Formula & Symmetry & System & Theory & Remark & Result & expt. \\
\hline
MgO (magnesium oxide) & - & - & DFT (LDA) & - & atomic volume 9.2 Å3/atom & volume = 9.28 Å³/atom (77 K, diffraction) \\
ludlamite H$_{8}$Fe$_{3}$P$_{2}$O$_{12}$ & - & - & DFT (r2SCAN) & - & magnetic moment per atom 0.48 μB/atom & - \\
Heusler-type Mn$_{3}$Si & - & +1% (001) biaxial strain & DFT-PBEsol & doubtful & magnetic moment per atom 0.27 μB/atom & - \\
FeSi-type RuSi & P213 & +1.6% uniaxial strain along [110] & N12-SX & - & calculated band gap 0.83 eV & unstrained RuSi (P213): band gap = 0.26 eV (electrical transport) \\
Co-Pd-Zn compound CoPd$_{2}$Zn & P4mm, #99 & +1.5% biaxial strain parallel to (001), zero out-of-plane strain & DFT-PBEsol & - & mean nearest-neighbour (NN) spacing 2.574 Å; shortest center-to-vertex distance in the Pd coordination polyhedron 2.557 Å; first-shell Pd bond distance (max.) 2.816 Å & - \\
KNaTa$_{2}$O$_{6}$ (potassium sodium tantalum oxide) & Amm2, #38 & - & HSE06@PBE & - & calculated smallest valence-to-conduction band gap at the same k-point 4.172 eV & - \\
NpCl4 & I41/amd & - & sX-LDA & - & magnetic moment per atom 0.60 μB/atom & - \\
InSb$_{3}$S$_{3}$Te$_{3}$ & Pm, #6 & - & r2SCAN+D3(BJ) & - & avg. NN distance at the In site (6 neighbors) 2.843 Å & - \\
InPS & C2/m, #12 & - & rev-vdW-DF2 & - & atomic volume 24.9 Å3/atom & - \\
CrMoC$_{2}$ (chromium molybdenum carbide) & P$\bar{6}$m2, #187 & - & HSEsol & - & density of states N(E) averaged over approximately E$_{F}$ ± 0.2 eV 0.205 states/eV per atom; average v$_{F}$ 4.609 10⁵ m/s; polycrystalline shear modulus in the Voigt-Reuss-Hill approximation 276.8 GPa; Young's modulus (Voigt–Reuss–Hill average) 676.4 GPa; elastic constant C$_{11}$ 694.0 GPa; elastic constant C$_{12}$ 245.1 GPa & - \\
Mg$_{5}$PbS$_{4}$Se$_{2}$ & P3m1, #156 & - & PBE0 & - & calculated smallest valence-to-conduction band gap at the same k-point 3.107 eV & - \\
BaTi2AlO6 & Cm & +1% uniaxial strain along [001] & hybrid DFT (HSE06) & - & maximum local spin moment 0.882 μ_B & - \\
Ti5Fe4Rh & P4/mmm & - & DFT (r2SCAN) & doubtful & aggregate shear-wave velocity V$_{S}$ 3.187 km s⁻¹; Θ$_{D}$ (elastic) 434.3 K & - \\
CBr$_{3}$F & Pnma, #62 & - & HSE06+BSE & - & ground-state direct-exciton binding energy 2.285 eV; E$_{opt}$ (first bright exciton) 3.478 eV & - \\
Sc2CuAl3 & P3m1 & - & DFT (r2SCAN) & - & ρ 3.680 g/cm3; mean nearest-neighbour (NN) spacing 2.662 Å; cell parameter a 4.377 Å; unit-cell edge length c 6.376 Å; mean distance between the Al site and its first-shell neighbors 2.726 Å & - \\
melilite-type CuBa$_{2}$Ge$_{2}$O$_{7}$ & - & - & WC & doubtful: the run may have ended in a false, metastable or unconverged electronic or spin state & magnetic moment per atom 0.00 μB/atom & - \\
Cr-Al compound Cr$_{4}$Al$_{11}$ & P$\bar{1}$, #2 & under uniaxial strain of +3.6% in the [100] direction & DFT-PBEsol & - & first-shell Al bond distance (max.) 3.320 Å; mean ε$_{trans}$ -0.608 % & - \\
CV$_{2}$ & Pbcn, #60 & under uniaxial strain of -2% in the [100] direction & PET-OMAD-S (machine-learned potential) & - & atomic volume 10.5 Å3/atom & unstrained CV2 (Pbcn): volume = 10.99 Å³/atom (diffraction) \\
PuO$_{2}$ (plutonium oxide) & I4$_{1}$/amd, #141 & - & DFT-PBEsol & - & atomic volume 16.6 Å3/atom & PuO2 (Fm-3m): volume = 13.09 Å³/atom (diffraction) \\
PuGe$_{3}$ (plutonium germanide) & Pm$\bar{3}$m, #221 & - & OFR2 & not the ground state & calculated band gap 0.00 eV & - \\
Hf$_{5}$Ge$_{3}$ (hafnium germanide) & P6$_{3}$/mcm, #193 & pressure: 16 GPa & DFT (r2SCAN) & - & cell parameter a 7.718 Å; unit-cell edge length c 5.332 Å; ρ 13.40 g/cm3; mean nearest-neighbour (NN) spacing 2.652 Å; shortest center-to-vertex distance in the Ge coordination polyhedron 2.648 Å; first-shell Ge bond distance (max.) 3.150 Å & Hf5Ge3 (hexagonal, P63/mcm) at ambient pressure: a = 7.88, c = 5.53 Å \\
Ti-Nb-W-Al compound TiNb$_{3}$W$_{3}$Al & R3, #146 & under uniaxial strain of +0.75% in the [11$\bar{2}$0] direction & DFT (r2SCAN) & - & unit-cell edge length c 8.814 Å; ρ 11.27 g/cm3; mean nearest-neighbour (NN) spacing 2.617 Å; shortest center-to-vertex distance in the Ti coordination polyhedron 2.837 Å; first-shell Ti bond distance (max.) 2.874 Å; mean ε$_{trans}$ -0.220 % & - \\
B2 PdMn & Pm$\bar{3}$m, #221 & - & WC & not the ground state & magnetic moment per atom 2.18 μB/atom & - \\
YNiPb2 & Cmcm & - & MACE-MPA-0 (machine-learned potential) & without LO-TO splitting & highest Γ-point phonon frequency 221 cm-1 & - \\
Hg$_{2}$Cd$_{2}$Te$_{3}$S & P1, #1 & under uniaxial strain of -1% in the [001] direction & DFT-PBEsol & doubtful: it relaxed to a cell whose proportions differ from the given one's by over 8% & atomic volume 31.8 Å3/atom & - \\
RuPtP (ruthenium platinum phosphide) & F$\bar{4}$3m, #216 & +0.5% (110) biaxial strain & PBEsol+DMFT & - & calculated band gap 0.00 eV & - \\
Fe-Pt-Mn compound Fe$_{5}$Pt$_{4}$Mn & Pmmm, #47 & - & MACE-MPA-0 (machine-learned potential) & - & polycrystalline shear modulus in the Voigt-Reuss-Hill approximation 73.21 GPa; Young's modulus (Voigt–Reuss–Hill average) 191.9 GPa; Hill-averaged Poisson ratio 0.311; longitudinal wave speed c$_{L}$ in a polycrystal 4.442 km s⁻¹; aggregate shear-wave velocity V$_{S}$ 2.328 km s⁻¹; Θ$_{D}$ (elastic) 324.0 K & - \\
Sr-Pt-Au compound Sr$_{6}$Pt$_{2}$Au & P$\bar{3}$1m, #162 & - & DFT (r2SCAN) & doubtful: the k-mesh, or the interpolation on it, may be too coarse & density of states N(E) averaged over approximately E$_{F}$ ± 0.2 eV 0.501 states/eV per atom & - \\
Sr$_{3}$W$_{2}$N$_{6}$ (strontium tungsten nitride) & I4/mmm, #139 & - & PET-MAD-S 1.6 (machine-learned potential) & without LO-TO splitting & highest Γ-point phonon frequency 889 cm-1 & - \\
C$_{6}$F$_{2}$N$_{4}$S$_{2}$ & P2$_{1}$/c, #14 & pressure: 6 GPa & rVV10 & - & electron effective mass 1.04 mₑ & - \\
orthorhombic CuSrO$_{2}$ & - & under uniaxial strain of -1% in the [010] direction & hybrid DFT (HSE06) & - & maximum local spin moment 0.714 μ_B; total energy per atom referenced to zero strain 0.566 meV atom⁻¹; longitudinal stress in uniaxial tension (+) or compression (−) -1.314 GPa & - \\
C6H18AlCl3N2 & Pnma & +2% uniaxial strain along [100] & optB88-vdW & doubtful: the result may have an error that comes from the set-up or the analysis & electron effective mass 1.36 mₑ & - \\